{"formula": "Sc2ZrOs2Cd", "sg": "P-3m1", "xc": "r²SCAN", "energy of formation [eV/atom]": -0.42}
{"formula": "TiCo2B4", "sg": "Immm", "xc": "r²SCAN", "energy of formation [eV/atom]": -0.58}
{"formula": "Cs4BaI6", "sg": "R-3c", "xc": "r²SCAN", "energy of formation [eV/atom]": -1.87}
{"formula": "Zr3S4", "sg": "Cmmm", "xc": "r²SCAN", "energy of formation [eV/atom]": -1.81}
{"formula": "Sc5GeTe4", "sg": "I4/m", "xc": "GGA-PBEsol", "energy of formation [eV/atom]": -1.16}
{"formula": "LaAuO3", "sg": "C2/m", "xc": "r²SCAN", "energy of formation [eV/atom]": -2.06}
{"formula": "Bi8In4CrNb3O28", "sg": "P1", "xc": "r²SCAN", "energy of formation [eV/atom]": -1.87}
{"formula": "Li2ZnSiO4", "sg": "Pmn21", "xc": "HSE06", "energy of formation [eV/atom]": -2.40}
{"formula": "Zr3SiC2", "sg": "P63/mmc", "xc": "r²SCAN", "energy of formation [eV/atom]": -0.92}
{"formula": "AgBi2Te4", "sg": "R-3m", "xc": "r²SCAN+rVV10", "energy of formation [eV/atom]": -0.17}
{"formula": "CaCdW2O8", "sg": "I-4", "xc": "HSE06", "energy of formation [eV/atom]": -2.25}
{"formula": "Ag3Sn2Si3P6", "sg": "I-43m", "xc": "r²SCAN+rVV10", "energy of formation [eV/atom]": -0.17}
{"formula": "BaTe2O6", "sg": "Cmcm", "xc": "r²SCAN0", "energy of formation [eV/atom]": -1.65}
{"formula": "BiSc4Te3", "sg": "P63/mmc", "xc": "r²SCAN", "energy of formation [eV/atom]": -1.22}
{"formula": "fluorite-type AuIn2", "measured": "formation enthalpy -18 kcal/mol (298.15 K)", "xc": "r²SCAN", "energy of formation [eV/atom]": -0.31}
{"formula": "Na2OsO5", "sg": "Cc", "xc": "r²SCAN", "energy of formation [eV/atom]": -1.41}
{"formula": "YCu3V4O12", "sg": "Im-3", "xc": "r²SCAN", "energy of formation [eV/atom]": -2.28}
{"formula": "NaAs", "sg": "P212121", "measured": "formation enthalpy -96.2 kJ/mol (single crystal, 298.15 K)", "xc": "r²SCAN", "energy of formation [eV/atom]": -0.52}
{"formula": "CaCrO4 (calcium chromate(VI))", "sg": "I41/a", "measured": "CaCrO4 (I41/amd): formation enthalpy -1379.1 kJ/mol (single crystal, 298 K)", "xc": "r²SCAN", "energy of formation [eV/atom]": -2.51}
{"formula": "Zn16Be16Te31Se", "sg": "Imm2", "xc": "HSEsol", "energy of formation [eV/atom]": -0.53}
{"formula": "Sc2AuAl3", "sg": "Pmm2", "xc": "r²SCAN+rVV10", "energy of formation [eV/atom]": -0.63}
{"formula": "Rh2Ge", "sg": "Fm-3m", "xc": "r²SCAN", "energy of formation [eV/atom]": -0.41}
{"formula": "LiCuGa", "sg": "P63/mmc", "xc": "r²SCAN", "energy of formation [eV/atom]": -0.23}
{"formula": "ThIrP", "sg": "I41md", "xc": "r²SCAN", "energy of formation [eV/atom]": -1.40}
{"formula": "Ca4Zr4Ge7BO28", "sg": "P1", "xc": "r²SCAN", "energy of formation [eV/atom]": -2.66}
{"formula": "Er3CuAl3Sn2", "sg": "P-62m", "xc": "r²SCAN", "energy of formation [eV/atom]": -0.60}
{"formula": "Sb2TeSe2", "sg": "R3m", "xc": "optB86b-vdW", "energy of formation [eV/atom]": -0.22}
{"formula": "Ga3BN4", "sg": "Cm", "xc": "HSE06", "energy of formation [eV/atom]": -0.47}
{"formula": "ThNI (thorium nitride iodide)", "sg": "R-3m", "xc": "r²SCAN+D4", "energy of formation [eV/atom]": -1.97}
{"formula": "CsSCN (caesium thiocyanate)", "sg": "Pnma", "measured": "formation enthalpy -50 kcal/mol (298 K, thiocyanate)", "xc": "r²SCAN+rVV10", "energy of formation [eV/atom]": -0.58}
{"formula": "MoCoB", "sg": "Pnma", "xc": "GGA-PBEsol", "energy of formation [eV/atom]": -0.51}
{"formula": "FeAl (iron monoaluminide)", "sg": "Pm-3m", "case": "spin polarisation off", "measured": "FeAl (Pm-3m): formation enthalpy -50 kJ/mol (thermochemical measurement)", "xc": "r²SCAN", "energy of formation [eV/atom]": -0.07}